formula	space group	method	remark	result	experiment
NiCrO(PO4)	No. 62	DFT (r2SCAN)	-	largest atomic moment 2.36 μB; magnetisation 0.14 T; lead of parallel spins over the best other order -41 meV per magnetic atom	-
Rb2MnBr5	No. 123	DFT (r2SCAN)	-	largest atomic moment 3.78 μB; magnetisation 0.00 T; lead of parallel spins over the best other order -35 meV per magnetic atom	-
K2OsTaO6	No. 194	DFT (r2SCAN)	-	largest atomic moment 1.07 μB; magnetisation 0.00 T; lead of parallel spins over the best other order -191 meV per magnetic atom	-
K2NiVF6	No. 123	r²SCAN+U+rVV10	-	largest atomic moment 2.22 μB; magnetisation 0.00 T; lead of parallel spins over the best other order -39 meV per magnetic atom	-
Bi2CuO4	No. 108	DFT (r2SCAN)	-	largest atomic moment 0.60 μB; magnetisation 0.00 T; lead of parallel spins over the best other order -51 meV per magnetic atom	Bi2CuO4 (P4/ncc): ordered moment = 0.85 μB (for Cu, by neutron diffraction)
UMn2Ge2	No. 139	DFT (r2SCAN)	-	largest atomic moment 3.54 μB; magnetisation 0.00 T; size of the spin polarisation at Fermi level 0.0 %; lead of parallel spins over the best other order -106 meV per magnetic atom	saturation moment per atom = 1.23 μB (single crystal, pulsed-field magnetisation along the easy c axis)
Eu6N3I2Cl	P-3m1	DFT (r2SCAN)	the magnetic order is undecided	largest atomic moment 6.68 μB; magnetisation 1.73 T; size of the spin polarisation at Fermi level 100 %; lead of parallel spins over the best other order 1 meV per magnetic atom	-
CoMnS2	No. 160	r²SCAN+rVV10	-	largest atomic moment 3.99 μB; lead of parallel spins over the best other order -250.2 meV per magnetic atom	-
MnAuIn	No. 216	DFT (r2SCAN)	the magnetic order is undecided	largest atomic moment 4.27 μB; magnetisation 0.76 T; size of the spin polarisation at Fermi level 36 %; lead of parallel spins over the best other order 1.9 meV per magnetic atom	-
CuNi2O3	No. 71	r²SCAN+U	-	largest atomic moment 1.64 μB; magnetisation 0.00 T; size of the spin polarisation at Fermi level 0.0 %	-
GdScF6	No. 225	DFT (r2SCAN)	the magnetic order is undecided	largest atomic moment 6.84 μB; magnetisation 0.54 T; lead of parallel spins over the best other order 0.0 meV per magnetic atom	-
Ru2MnSb	No. 225	DFT-PBE	-	largest atomic moment 3.49 μB; magnetisation 0.77 T; size of the spin polarisation at Fermi level 95 %; lead of parallel spins over the best other order 9 meV per magnetic atom	ordered moment = 4.4 μB (for Mn, neutron diffraction)
K2MoCl6	No. 139	DFT (r2SCAN)	-	largest atomic moment 1.34 μB; magnetisation 0.00 T	-
Ca2Mn2CoSi3	No. 129	DFT (r2SCAN)	-	largest atomic moment 3.54 μB; magnetisation 0.03 T; size of the spin polarisation at Fermi level 13 %; lead of parallel spins over the best other order -220 meV per magnetic atom	-
LiVMoF6	R3	r²SCAN+U	-	largest atomic moment 2.28 μB; magnetisation 0.00 T; lead of parallel spins over the best other order -5 meV per magnetic atom	-
NiRuO2(OH)2	No. 43	r²SCAN+U	-	largest atomic moment 1.65 μB; magnetisation 0.00 T; lead of parallel spins over the best other order -77 meV per magnetic atom	-